MgZn4O5 (space group R-3m), -1.5% biaxial strain in the (0001) plane
functional: r²SCAN
calculated energy band gap: 2.10 eV
lab value: Mg0.2Zn0.8O (wurtzite, P63mc): band gap 3.58 eV (film, 300 K, UV-Vis transmittance and reflectance)

VZrSe₄, sheet
functional: r²SCAN
calculated energy band gap: 0.00 eV

boron monophosphide (BP) (space group P6̄m2), (0001) plane strained biaxially by -1%
functional: HSE06@PBE
remark: doubtful: the k-points may have missed a band edge, or a crossing of bands
calculated energy band gap: 1.01 eV
lab value: unstrained BP (F-43m): band gap 2.0 eV (300 K)

zinc-blende Si₀.₅Ge₀.₅ (space group F4̄3m)
functional: HSE
calculated energy band gap: 1.11 eV
lab value: Si0.5Ge0.5 (alloy, amorphous): optical gap 1.45 eV (film, hydrogenated a-Si,Ge:H, about 50 at.% Ge, glow discharge, Tauc plot)

MgHgZn₂O₄ (space group P3m1), under +6.75% shear between [0001] and [11̄00]
functional: GGA-PBE
calculated energy band gap: 0.16 eV

AuIn2Sn2 (space group C2/c), +3.6% uniaxial strain along [001]
functional: GGA-PBE
calculated energy band gap: 0.00 eV

cubic rubidium cadmium trichloride (space group Pm3̄m), using the CsCdCl₃ cell parameters
functional: GGA-PBEsol
calculated energy band gap: 1.57 eV

CsFeTe₂ (space group C2/c)
functional: HSE
calculated energy band gap: 1.52 eV

Ru₂CoNiSi₈ (space group P2/m), at 3 GPa
functional: r²SCAN+rVV10
calculated energy band gap: 0.00 eV

Hg5S4Se (space group I-4m2)
functional: PBEsol+D3(BJ)
calculated energy band gap: 0.00 eV

Ca₂AsF (space group R3̄m), at 10 GPa
functional: HSE
calculated energy band gap: 3.12 eV

Li₄CaMgSi₂ (space group R3m), (0001) plane strained biaxially by -2%
functional: GGA-PBEsol
calculated energy band gap: 0.00 eV

GeBi₂Sb₂Se₇ (space group P3̄m1)
functional: HSE06@PBE
remark: doubtful: the step to a band edge, which was taken from another method's bands, may not hold here
calculated energy band gap: 0.27 eV

Ba2LaNbO6 (space group C2/m)
functional: HSE06@PBE
calculated energy band gap: 4.98 eV

CdZnSeS (space group Pmm2), (001) plane strained biaxially by -3%
functional: PBE0+D4
calculated energy band gap: 2.50 eV
lab value: Cd0.5Zn0.5S0.5Se0.5 (wurtzite, P63mc): band gap 2.45 eV (film, 300 K, optical transmission)

BaFe₂P₂ (space group I4/mmm), (100) biaxial strain, ε∥ = -3%, ε⊥ = 0
functional: GGA-PBEsol
calculated energy band gap: 0.00 eV